C6H8N2O2S (P-1): calculated and measured properties

Volume: lab: 9.99 Å³/atom (293 K, diffraction) | calculated: r2SCAN+rVV10 9.22 Å³/atom